{"formula": "Ti6SiGe5", "sg": "C2", "xc": "SevenNet-l3i5 (machine-learned potential)", "G_Hill [GPa]": 63.89, "modulus of elasticity (Hill average) [GPa]": 164.1, "VRH Poisson's ratio": 0.284, "polycrystalline P-wave velocity [km/s]": 6.010, "polycrystalline shear wave velocity [km/s]": 3.298, "Debye characteristic temperature from elastic data [K]": 434.6}
{"formula": "SiNH6F", "sg": "R3m", "xc": "HSE06+BSE", "median optical excitation energy [eV]": 8.653}
{"formula": "ordered Sn₀.₇₅Ge₀.₂₅O₂", "sg": "Pmmm", "case": "+0.5% biaxial strain in the (010) plane", "xc": "r2SCAN meta-GGA", "average volume per atom [Å³/atom]": 11.6}
{"formula": "C₁₂H₃₀I₄N₂", "sg": "C2/m", "xc": "WC", "remark": "doubtful: it relaxed to a cell whose proportions differ from the given one's by over 8%", "average volume per atom [Å³/atom]": 11.9, "measured": "volume 11.72 Å³/atom (295 K, diffraction)"}